DFT results

PBEsol gives Fe3In (Pm-3m) an elastic constant C12 of 153.4 GPa, an elastic constant C44 of 120.7 GPa, a largest spin moment on one atom of 2.412 μB, a Poisson's ratio (Hill average) of 0.328, a longitudinal speed of sound in a polycrystal of 5.412 km/s and a transverse speed of sound in a polycrystal of 2.740 km/s.
PBEsol gives cubic FeGa (Pm$\bar{3}$m) an elastic constant C12 of 167.5 GPa, an elastic constant C44 of 137.3 GPa, a largest spin moment on one atom of 0.714 μB, a Poisson's ratio (Hill average) of 0.302, a longitudinal speed of sound in a polycrystal of 5.995 km/s and a transverse speed of sound in a polycrystal of 3.191 km/s.
PBEsol predicts that CoPt3 (I4/mmm) has an elastic constant C12 of 230.3 GPa, an elastic constant C13 of 211.7 GPa, an elastic constant C33 of 364.5 GPa, an elastic constant C44 of 129.5 GPa, a largest spin moment on one atom of 1.925 μB and a Poisson's ratio (Hill average) of 0.328. Experimentally, CoPt3 (Pm-3m) has an ordered moment of 1.64 μB (for Co, polarized neutron diffraction).
PBEsol predicts that tetragonal MnGaAl$_2$ (I4/mmm) has an elastic constant C12 of 97.86 GPa, an elastic constant C13 of 56.68 GPa, an elastic constant C33 of 239.8 GPa, an elastic constant C44 of 73.36 GPa, a largest spin moment on one atom of 1.944 μB and a Poisson's ratio (Hill average) of 0.244.
PBEsol predicts that tetragonal FeRh$_2$In (P4/mmm) has an elastic constant C12 of 207.1 GPa, an elastic constant C13 of 166.5 GPa, an elastic constant C33 of 249.7 GPa, an elastic constant C44 of 99.46 GPa, a largest spin moment on one atom of 3.233 μB and a Poisson's ratio (Hill average) of 0.396.
PBEsol predicts that tetragonal YTiCu$_2$ (P4/mmm) has an elastic constant C12 of 91.18 GPa, an elastic constant C13 of 80.00 GPa, an elastic constant C33 of 167.8 GPa, an elastic constant C44 of 37.98 GPa, a largest spin moment on one atom of 0.330 μB and a Drude plasma energy (mean over directions) of 4.012 eV.
PBEsol predicts that tetragonal Mg$_3$BN$_3$ (P4/mmm) (P = 10 GPa) (remark: doubtful: two programs disagree under PBEsol) has an elastic constant C12 of 58.23 GPa.
WC predicts that rhombohedral SbScF$_6$ (R$\bar{3}$) has an elastic constant C12 of 4.31 GPa.
PBEsol gives tetragonal CoRh$_2$Ni (I$\bar{4}$m2) an elastic constant C12 of 192.5 GPa, an elastic constant C13 of 182.1 GPa, an elastic constant C33 of 381.2 GPa, an elastic constant C44 of 159.2 GPa, a largest spin moment on one atom of 1.430 μB and a Poisson's ratio (Hill average) of 0.281.
PBEsol predicts that tetragonal VMnRu$_2$ (P4/mmm) has an elastic constant C12 of 124.4 GPa, an elastic constant C13 of 220.6 GPa, an elastic constant C33 of 346.8 GPa, an elastic constant C44 of 156.6 GPa, a largest spin moment on one atom of 3.055 μB and a Poisson's ratio (Hill average) of 0.306.
PBEsol gives rhombohedral NiCoS$_2$ (R$\bar{3}$m) an elastic constant C12 of 72.62 GPa, an elastic constant C13 of 101.6 GPa, an elastic constant C33 of 410.5 GPa, an elastic constant C44 of 25.37 GPa, a largest spin moment on one atom of 0.531 μB and a Poisson's ratio (Hill average) of 0.363.
PBEsol predicts that ScIrFeGa (F-43m) has an elastic constant C12 of 146.4 GPa, an elastic constant C44 of 95.17 GPa, a largest spin moment on one atom of 0.921 μB, a Poisson's ratio (Hill average) of 0.316, a longitudinal speed of sound in a polycrystal of 5.159 km/s and a transverse speed of sound in a polycrystal of 2.674 km/s.
PBEsol gives tetragonal Mn$_2$PtGe (P4/mmm) an elastic constant C12 of 151.6 GPa, an elastic constant C13 of 134.8 GPa, an elastic constant C33 of 299.7 GPa, an elastic constant C44 of 95.96 GPa, a largest spin moment on one atom of 2.498 μB and a Poisson's ratio (Hill average) of 0.305.
PBEsol gives hexagonal Gd$_2$Ni$_2$GeSi (P$\bar{6}$m2) an elastic constant C12 of 101.6 GPa, an elastic constant C13 of 94.16 GPa, an elastic constant C33 of 74.07 GPa, an elastic constant C44 of 51.65 GPa, a Poisson's ratio (Hill average) of 0.358 and a longitudinal speed of sound in a polycrystal of 3.849 km/s.
PBEsol gives ScPdCoGa (F-43m) (remark: not the ground state) an elastic constant C12 of 134.0 GPa, an elastic constant C44 of 73.83 GPa, a largest spin moment on one atom of 0.755 μB, a Drude plasma energy (mean over directions) of 4.496 eV, a resistivity times mean free path, ρλ (mean over directions) of 11.71 10⁻¹⁶ Ω m² and a Poisson's ratio (Hill average) of 0.367.
PBEsol gives MnCoNiCd (F-43m) an elastic constant C12 of 143.5 GPa, an elastic constant C44 of 99.53 GPa, a largest spin moment on one atom of 3.132 μB, a Poisson's ratio (Hill average) of 0.340, a longitudinal speed of sound in a polycrystal of 5.058 km/s and a transverse speed of sound in a polycrystal of 2.491 km/s.
PBEsol gives CoNi2Ga (P4/mmm) an elastic constant C12 of 194.6 GPa, an elastic constant C13 of 175.6 GPa, an elastic constant C33 of 287.7 GPa, an elastic constant C44 of 126.1 GPa, a largest spin moment on one atom of 1.231 μB and a Poisson's ratio (Hill average) of 0.334.
PBEsol gives WNi3 (Pm-3m) an elastic constant C12 of 232.0 GPa, an elastic constant C44 of 88.97 GPa, a largest spin moment on one atom of 0.553 μB, a Poisson's ratio (Hill average) of 0.380, a longitudinal speed of sound in a polycrystal of 5.255 km/s and a transverse speed of sound in a polycrystal of 2.310 km/s.
PBEsol predicts that tetragonal HfMnRu$_2$ (P4/mmm) has an elastic constant C12 of 113.3 GPa, an elastic constant C13 of 162.0 GPa, an elastic constant C33 of 332.9 GPa, an elastic constant C44 of 124.5 GPa, a largest spin moment on one atom of 3.257 μB and a Poisson's ratio (Hill average) of 0.284.
SOGGA predicts that hexagonal VZr$_2$ (P6/mmm) has an elastic constant C12 of 91.38 GPa, an elastic constant C13 of 45.62 GPa, an elastic constant C33 of 244.7 GPa, an elastic constant C44 of 23.45 GPa, a largest spin moment on one atom of 1.271 μB and a Poisson's ratio (Hill average) of 0.326.
PBEsol predicts that tetragonal RbVSe$_2$ (I$\bar{4}$m2) has an elastic constant C12 of 16.64 GPa, an elastic constant C13 of 23.85 GPa, an elastic constant C33 of 46.63 GPa, an elastic constant C44 of 17.00 GPa, a largest spin moment on one atom of 1.848 μB and a Poisson's ratio (Hill average) of 0.297.
PBEsol gives tetragonal Mn$_2$CoAl (P4mm) (remark: doubtful) an elastic constant C12 of 130.7 GPa, an elastic constant C13 of 134.3 GPa, an elastic constant C33 of 305.3 GPa, an elastic constant C44 of 153.4 GPa, a largest spin moment on one atom of 2.095 μB and a Poisson's ratio (Hill average) of 0.234.
PBEsol predicts that cubic Fe$_2$NiPb (F$\bar{4}$3m) has an elastic constant C12 of 146.4 GPa, an elastic constant C44 of 74.39 GPa, a largest spin moment on one atom of 2.793 μB and a Poisson's ratio (Hill average) of 0.393.
r2SCAN gives MoFe2Rh (I4/mmm) (remark: doubtful) an elastic constant C12 of 201.5 GPa, an elastic constant C13 of 175.3 GPa, an elastic constant C33 of 237.8 GPa, an elastic constant C44 of 106.3 GPa, a largest spin moment on one atom of 2.683 μB and a Poisson's ratio (Hill average) of 0.358.
r2SCAN gives tetragonal FeAuNi (I4mm) an elastic constant C12 of 138.0 GPa, an elastic constant C13 of 156.3 GPa, an elastic constant C33 of 195.5 GPa, an elastic constant C44 of 77.32 GPa, a largest spin moment on one atom of 3.133 μB and a Poisson's ratio (Hill average) of 0.374.
PBEsol gives MoCr2Al (Fm-3m) an elastic constant C12 of 143.1 GPa, an elastic constant C44 of 115.7 GPa, a largest spin moment on one atom of 1.630 μB, a Poisson's ratio (Hill average) of 0.282, a longitudinal speed of sound in a polycrystal of 6.848 km/s and a transverse speed of sound in a polycrystal of 3.774 km/s.
PBEsol predicts that rhombohedral NiAg (R$\bar{3}$m) has an elastic constant C12 of 125.8 GPa, an elastic constant C13 of 98.55 GPa, an elastic constant C33 of 246.3 GPa, an elastic constant C44 of 40.70 GPa, a largest spin moment on one atom of 0.569 μB and a Poisson's ratio (Hill average) of 0.352.
PBEsol predicts that tetragonal FePtNi (I4mm) has an elastic constant C12 of 115.8 GPa, an elastic constant C13 of 185.3 GPa, an elastic constant C33 of 304.0 GPa, an elastic constant C44 of 133.5 GPa, a largest spin moment on one atom of 2.800 μB and a Poisson's ratio (Hill average) of 0.308.
PBEsol predicts that tetragonal VPd$_2$Pt (P4/mmm) has an elastic constant C12 of 192.9 GPa, an elastic constant C13 of 181.7 GPa, an elastic constant C33 of 331.6 GPa, an elastic constant C44 of 141.1 GPa, a largest spin moment on one atom of 1.324 μB and a Poisson's ratio (Hill average) of 0.302.
PBEsol gives rhombohedral MnZnSe$_2$ (R$\bar{3}$m) (remark: not the ground state) an elastic constant C12 of 33.55 GPa, an elastic constant C13 of 53.44 GPa, an elastic constant C33 of 132.7 GPa, an elastic constant C44 of 32.07 GPa, a largest spin moment on one atom of 4.258 μB and a Poisson's ratio (Hill average) of 0.290.
PBEsol predicts that FePd (I41/amd) has an elastic constant C12 of 190.1 GPa, an elastic constant C13 of 156.1 GPa, an elastic constant C33 of 256.6 GPa, an elastic constant C44 of 93.84 GPa, a largest spin moment on one atom of 2.949 μB and a Poisson's ratio (Hill average) of 0.346. When FePd (CuAuI type, P4/mmm) is measured, the ordered moment is 2.85 μB (for Fe).